At the r2SCAN+rVV10 level, Al2Fr2Sb3 (C2/m) shows a volume per atom of 37 Å³ per atom. At the r2SCAN meta-GGA level, Ca2Ga12Pd (P4/mmm) shows a volume per atom of 19 Å³ per atom. According to r2SCAN+U, Br9Cd2Cs3Pu (P-3m1) has a volume per atom of 37 Å³ per atom. At the r2SCAN+rVV10 level, AgGe2SbTe4 (Fmm2) shows a volume per atom of 28 Å³ per atom. At the r2SCAN+rVV10 level, La2RhS (Cmcm) shows a volume per atom of 25 Å³ per atom. At the r2SCAN+U level, wesselsite (strontium copper tetrasilicate) shows a volume per atom of 13 Å³ per atom. When it is measured, the volume is 13.24 Å³/atom (298 K, diffraction). According to r2SCAN meta-GGA, CoLa2Y2 (C2/m) has a volume per atom of 31 Å³ per atom. According to r2SCAN meta-GGA, Au3GaIn2 (C2/c) has a volume per atom of 21 Å³ per atom. According to r2SCAN meta-GGA, Mg2MnN2 (C2/m) has a volume per atom of 12 Å³ per atom. At the r2SCAN+rVV10 level, AsCdLiS4 (I-4) shows a volume per atom of 24 Å³ per atom. According to r2SCAN+rVV10, Tl2Ag2ThS4 (C2/m) has a volume per atom of 25 Å³ per atom. According to r2SCAN meta-GGA, Ag2ScZn6 (Immm) has a volume per atom of 16 Å³ per atom.